## Ba2Sr2SnS5 [P1], P1 order with 50% unlike pairs
DFT (PBEsol) results
theoretical VBM–CBM gap: 1.6 eV

## Eu2AgAuAs2 [P-6m2], +3% uniaxial strain along [1-100]
DFT (PBEsol) results
theoretical VBM–CBM gap: 0.0 eV

## orthorhombic In$_2$CuTiS$_4$ [Amm2, No. 38]
PBEsol+DMFT results
theoretical VBM–CBM gap: 0.0 eV

## cubic TaMo$_{15}$ [Pm$\bar{3}$m, No. 221], (001) plane strained biaxially by +1.5%
HSE06 hybrid DFT results
theoretical VBM–CBM gap: 0.0 eV

## monoclinic BaSrCd$_4$O$_6$ [C2/m, No. 12], cell parameters taken from BaSrCa$_4$O$_6$
GW (G0W0@HSE06) results
theoretical VBM–CBM gap: 2.1 eV

## orthorhombic InS [Pnnm, No. 58], strained +4.5% in shear between [010] and [001]
DD-r2SCANH results
theoretical VBM–CBM gap: 2.3 eV
expt.: unstrained InS (orthorhombic, Pnnm): band gap 2.11 eV (single crystal, 10 K, optical absorption)

## NiSbSn [R-3m], -0.5% biaxial strain in the (0001) plane
DFT (PBEsol) results
theoretical VBM–CBM gap: 0.0 eV

## tetragonal SrRhAg$_2$F$_8$ [I$\bar{4}$m2, No. 119], at 8 GPa
HSE06 hybrid DFT results
theoretical VBM–CBM gap: 0.0 eV